TlGaSeTe (Fmmm), +1% uniaxial strain along [100]; DFT (PBE); calculated direct gap E_g,dir 0.463 eV
HfTaO4 (P21/c); SevenNet-0 (machine-learned potential); Hill shear modulus 58.51 GPa; Hill-averaged Young's modulus 160.0 GPa; polycrystalline Poisson's ratio ν (Hill average) 0.367; v_L (polycrystal) 5.438 km/s; shear sound speed (polycrystalline) 2.492 km/s; Debye characteristic temperature from elastic data 360.9 K
InB3P4 (P-43m); PET-MAD-S 1.6 (machine-learned potential); heat of formation -0.02 eV atom⁻¹
3C-SiC; DFT (PBE); volume per atom 10.6 Å^3/atom [measured: volume 10.35 Å³/atom (diffraction)]
CsCl-type LiHg (Pm-3m), -0.75% [110] uniaxial strain; DFT (PBEsol); mass density 9.837 g/cm³; mean NN distance 2.832 angstrom; distance from lithium to the closest atom in its first coordination shell 2.832 angstrom; distance from lithium to the furthest atom in its first coordination sphere 2.836 angstrom; mean transverse normal strain 0.321 %
tausonite (SrTiO3), under 7.5 GPa; GW (G0W0@PBE); calculated direct gap E_g,dir 3.767 eV [measured: SrTiO3 (cubic perovskite, Pm-3m) at ambient pressure: smallest direct gap 3.75 eV (Γ-Γ)]
cubic ordered CsI0.5Br0.5 (Fm-3m); DFT (PBE); volume per atom 47.7 Å^3/atom
tetragonal CoZnVO4 (P4122); PBE+U; maximum local spin moment 2.710 Bohr magnetons
hexagonal LiVNBr (P-6m2), constrained to the LiVNCl lattice; PBE+D3(BJ); density of electronic states g(E) within roughly 0.2 eV on either side of the Fermi level 0.406 states/eV per atom; spin polarization near the Fermi level -4.75 %; maximum local spin moment 0.760 Bohr magnetons
CuGaSeTe, ultrathin sheet; DFT (PBEsol); calculated bandgap 0.00 eV
cubic MgEu (Pm-3m), -3% [001] uniaxial strain; DFT (PBE); avg. Fermi velocity v_F 2.245 10⁵ m/s; maximum local spin moment 6.608 Bohr magnetons; strain energy per atom 2.285 meV atom⁻¹; uniaxial stress (tension positive) -0.607 GPa
cubic perovskite CsSnF3; PET-MAD-S 1.6 (machine-learned potential); heat of formation -2.62 eV atom⁻¹